Calculated properties

With PBEsol, we obtain for Sr2FePtO6 in R-3 a net magnetic moment μ of 0.41 Bohr magnetons per atom.
Calculations on paramelaconite (Cu4O3) (uniaxial [100] strain of +0.75%) with r²SCAN yield a net magnetic moment μ of 0.28 Bohr magnetons per atom.
With OFR2, we obtain for Co7Sn in Fm-3m a net magnetic moment μ of 1.30 Bohr magnetons per atom.
With WC, we obtain for TiFePt2 in I4/mmm a net magnetic moment μ of 0.62 Bohr magnetons per atom.
Calculations on FeV2TeS5 in Cm with rVV10 yield a net magnetic moment μ of 0.23 Bohr magnetons per atom.
With LDA (VWN), we obtain for Fe2CoNi in P4/mmm ((110)-plane biaxial strain: -3%) a net magnetic moment μ of 1.87 Bohr magnetons per atom.
With PBEsol, we obtain for Ce2SnO in P4/nmm a net magnetic moment μ of 0.41 Bohr magnetons per atom.
With r²SCAN, we obtain for Co5Pd3 in R3m (spins ferromagnetic) a net magnetic moment μ of 1.34 Bohr magnetons per atom.
With MVS, we obtain for Cr3Fe in Cmcm (remark: doubtful) a net magnetic moment μ of 0.35 Bohr magnetons per atom.
With r²SCAN, we obtain for copper(II) niobate (CuNb2O6) in C2/m (remark: not the ground state) a net magnetic moment μ of 0.11 Bohr magnetons per atom.
With MN15-L, we obtain for CsCl-type CoSi in Pm-3m (spins alternating (001) planes) a net magnetic moment μ of 0.00 Bohr magnetons per atom.
With vdW-DF2, we obtain for CaMnO3 in Cmcm a net magnetic moment μ of 0.60 Bohr magnetons per atom.
Calculations on CoPd2Ni2 in I4mm with r²SCAN yield a net magnetic moment μ of 0.83 Bohr magnetons per atom.
With SOGGA, we obtain for α-nickel(II) molybdate in C2/m ((001)-plane biaxial strain: +2.4%) a net magnetic moment μ of 0.33 Bohr magnetons per atom.
With optPBE-vdW, we obtain for RuCo2Ni in Cm (P = 8 GPa) a net magnetic moment μ of 0.58 Bohr magnetons per atom.
Calculations on Mg6MnAs2 in P-62m (uniaxial [0001] strain of -1.5%) with TM yield a net magnetic moment μ of 0.42 Bohr magnetons per atom.
With r²SCAN, we obtain for Fe3Co3Pt4 in P3m1 a net magnetic moment μ of 1.54 Bohr magnetons per atom.
Calculations on CoNi2Al in P4/mmm with MS-B86bl yield a net magnetic moment μ of 0.52 Bohr magnetons per atom.
Calculations on Hf2Mn4Al3 in P-3m1 (constrained to the Ti2Mn4Al3 lattice) with SCAN yield a net magnetic moment μ of 0.33 Bohr magnetons per atom.
With HSE06, we obtain for HfTi2Cr2N5 in R3m (R3m configuration, 20% heteroatomic pairs) a net magnetic moment μ of 0.53 Bohr magnetons per atom.
Calculations on Ba2RuFeS6 in Fm-3m with r²SCAN yield a net magnetic moment μ of 0.79 Bohr magnetons per atom.
With PBEsol, we obtain for CuCrO4 in Cmcm (+1.6% uniaxial strain along [100]) a net magnetic moment μ of 0.16 Bohr magnetons per atom.
With PBEsol, we obtain for Na3CrH6 in C2/m (-1.5% biaxial strain in the (001) plane, other dimensions held) a net magnetic moment μ of 0.30 Bohr magnetons per atom.
With PBEsol, we obtain for ZrPt5Co2 in I4/mmm a net magnetic moment μ of 0.58 Bohr magnetons per atom.
Calculations on PdCo3 in P-6m2 with LDA yield a net magnetic moment μ of 1.32 Bohr magnetons per atom.
Calculations on Mg3Mn3Se2Te4 in P3m1 with TASK yield a net magnetic moment μ of 1.25 Bohr magnetons per atom.
With r²SCAN, we obtain for Co2Pt3Ni2 in I4mm a net magnetic moment μ of 0.93 Bohr magnetons per atom.
With WC, we obtain for L10 NiPt in P4/mmm (+1.2% biaxial strain in the (100) plane) a net magnetic moment μ of 0.47 Bohr magnetons per atom. Experiment gives unstrained Ni0.5Pt0.5 (alloy, Fm-3m) a saturation moment per atom of 0.22 μB (average moment per atom).
Calculations on NdOI in P4/nmm with LDA+U+SOC yield a net magnetic moment μ of 0.97 Bohr magnetons per atom.
With r²SCAN, we obtain for MnFePt3Ni3 in C2/m a net magnetic moment μ of 1.32 Bohr magnetons per atom.
Calculations on BaVI4 in P2/m with HSE06+D3(BJ) yield a net magnetic moment μ of 0.50 Bohr magnetons per atom.
Calculations on HfVCoSi2 in I-4m2 (constrained to the HfZrCoSi2 lattice) with HSE06 yield a net magnetic moment μ of 0.82 Bohr magnetons per atom.